First-principles data

[HSE12+SOC] orthorhombic Au2Cu3NiIn2 (space group Amm2): cell volume per atom = 15.4 Å3/atom
[r2SCAN] trigonal CoAuCuBi3 (space group P-3m1), biaxially strained by -0.8% in the (11-20) plane: out-of-plane strain ε⊥ for the (11-20) orientation = 0.909 %
[PBEsol] tetragonal SmSF (space group P4/nmm): cell volume per atom = 16.9 Å3/atom; vs experiment: volume 17.29 Å³/atom (diffraction)
[PBEsol] kesterite Cu2ZnGeS4 (space group I-4): K0 = 86 GPa
[HSE06] orthorhombic SnSiO3 (space group Cmcm): calculated min. direct gap = 0.540 eV
[optB88-vdW] monoclinic Cd4SnSiO8 (space group P2/m), under 6 GPa: cell volume per atom = 11.9 Å3/atom
[HSE06] BaSiOSe2 (space group P212121), on the lattice of SrSiOSe2: K0 = 39 GPa
[GW (G0W0@HSE06)] trigonal GeSn4S7Se3 (space group P3m1), keeping the ZrSn4S7Se3 lattice: calculated min. direct gap = 1.546 eV
[r²SCAN+D3(BJ)] In4Ga4Se7Te (space group P3m1): a = 3.925 Å, lattice parameter c = 33.23 Å, mass density = 5.313 g cm⁻³, ⟨dNN⟩ = 2.578 Å
[r²SCAN+D3(BJ)] triclinic C12H8N2S4 (space group P-1): cell volume per atom = 11.6 Å3/atom
[HSE06] SrAl2O4 (space group P21), -0.5% biaxial strain in the (010) plane: calculated min. direct gap = 6.079 eV, median optical transition energy E_med = 13.08 eV; vs experiment: unstrained SrAl2O4 (P21): optical gap 6.5 eV (onset of fundamental absorption in VUV spectra)
[PBEsol] tetragonal Pr2Zr2O5S2 (space group I4/mmm), +3% biaxial strain parallel to (001), zero out-of-plane strain: maximum site-projected spin moment = 1.916 μB, strain energy per atom = 25.14 meV per atom, direction-averaged in-plane stress σip (positive for tension) = 7.739 GPa
[HSE06] trigonal CaV2O6 (space group P-31m): calculated band-gap energy = 3.07 eV
[LDA] monoclinic KHgTe (space group C2/m): calculated band-gap energy = 0.35 eV
[r²SCAN+D3(BJ)] rhombohedral TaMoS2Te2 (space group R3m): DOS near EF (about ±0.2 eV) = 0.528 states/eV per atom
[TM] orthorhombic IrRu5 (space group Cmmm): DOS near EF (about ±0.2 eV) = 1.001 states/eV per atom